First-principles data

DFT-LDA run on Zn₃Au₃Si₂ [Pmmm], at 8 GPa finished: atomic volume = 14 Å³ per atom
DFT-LDA run on defect chalcopyrite CdIn2Te4 [I-4] finished: atomic volume = 33 Å³ per atom [measured: volume 34.10 Å³/atom (diffraction)]
SevenNet-l3i5 (machine-learned potential) run on LiNbO3-type InFeO₃, -1% biaxial strain in the (11-20) plane (remark: not the ground state) finished: atomic volume = 12 Å³ per atom [measured: unstrained InFeO3 (P63/mmc): volume 11.67 Å³/atom (296 K, diffraction)]
DFT (PBE) run on InGa₃Al₂N₆ [P3m1], -2.4% biaxial strain in the (0001) plane finished: atomic volume = 12 Å³ per atom
PBE+D3 run on γ-silicon nitride finished: atomic volume = 8 Å³ per atom [measured: Si3N4 (P63/m): volume 10.39 Å³/atom (200 K, diffraction)]
PBEsol+D3(BJ) run on Mg₃ZnO₄ [Cmmm] finished: atomic volume = 9 Å³ per atom
SevenNet-l3i5 (machine-learned potential) run on Pb₂TaSnO₆ [P4/mmm] finished: atomic volume = 14 Å³ per atom
DFT (PBEsol) run on GeSi₅N₈ [I4̄], -2% uniaxial strain along [110] finished: atomic volume = 10 Å³ per atom
GFN1-xTB (tight binding) run on Sn₃Si₄Ge₇ [R3m], R3m order with 29% unlike pairs finished: atomic volume = 25 Å³ per atom
MACE-MPA-0+D3(BJ) (machine-learned potential) run on Sn5S8Se2 [P3m1] finished: atomic volume = 23 Å³ per atom
DFT-LDA run on Ge₃Si [P6̄m2], +2% uniaxial strain along [0001] finished: atomic volume = 22 Å³ per atom
DFT (PBE) run on antiperovskite Sc3InN [Pm-3m] finished: atomic volume = 18 Å³ per atom [measured: volume 17.60 Å³/atom (diffraction)]
DFT-LDA run on Si₃As₄ [P4̄3m] finished: atomic volume = 21 Å³ per atom
WC run on Cd2Mn2O7 [Fd-3m] finished: atomic volume = 11 Å³ per atom
DFT (PBE) run on AlGa₂P₃O₁₂ [C2] finished: atomic volume = 14 Å³ per atom
r²SCAN+D3(BJ) run on WNb₂ReS₈ [Pmm2] finished: atomic volume = 18 Å³ per atom
DFT (PBEsol) run on B1 yttrium monosulfide finished: atomic volume = 20 Å³ per atom [measured: volume 20.65 Å³/atom (diffraction)]
DFT (PBE) run on RuFeIn₂ [P4/mmm], at 6 GPa finished: atomic volume = 16 Å³ per atom
DFT (PBE) run on Pb₂F₂ClBr [P4mm], +3% uniaxial strain along [100] finished: atomic volume = 22 Å³ per atom
MS2 run on platinum [Fm3̄m] finished: atomic volume = 15 Å³ per atom [measured: volume 15.08 Å³/atom (diffraction)]
PET-OMat-S (machine-learned potential) run on PtCoNi2B2 [Fmm2] finished: atomic volume = 10 Å³ per atom
MACE-MPA-0 (machine-learned potential) run on TiWAl₂Ru₂ [Imm2] finished: atomic volume = 15 Å³ per atom
RPBE run on InGaO₃ [R32], -2.4% biaxial strain in the (0001) plane finished: atomic volume = 12 Å³ per atom [measured: unstrained InGaO3 (P63/mmc): volume 11.42 Å³/atom (diffraction)]
WC run on δ2-molybdenum mononitride, +2.25% biaxial strain in the (11-20) plane finished: atomic volume = 10 Å³ per atom [measured: unstrained MoN (P63mc): volume 10.01 Å³/atom (diffraction)]
SevenNet-l3i5 (machine-learned potential) run on RbKCa₂F₆ [Fm3̄m] finished: atomic volume = 18 Å³ per atom
DFT (PBEsol) run on B2 IrAl [Pm3̄m], at 6 GPa finished: atomic volume = 13 Å³ per atom
DFT-LDA run on VMo2CrN4 [P-3m1] finished: atomic volume = 9 Å³ per atom
CHGNet 0.3.0 (machine-learned potential) run on CoAu₂Cu [C2/m], at 12 GPa finished: atomic volume = 14 Å³ per atom
SevenNet-l3i5 (machine-learned potential) run on FeMnB8 [P2/m] finished: atomic volume = 7 Å³ per atom
rev-vdW-DF2 run on SnTiMoTe₆ [Cm], -0.5% biaxial strain in the (001) plane finished: atomic volume = 27 Å³ per atom
MACE-MPA-0 (machine-learned potential) run on Ni₂GeSi [P2₁] finished: atomic volume = 12 Å³ per atom
DFT-LDA run on PbMgSSe [P4/mmm] finished: atomic volume = 23 Å³ per atom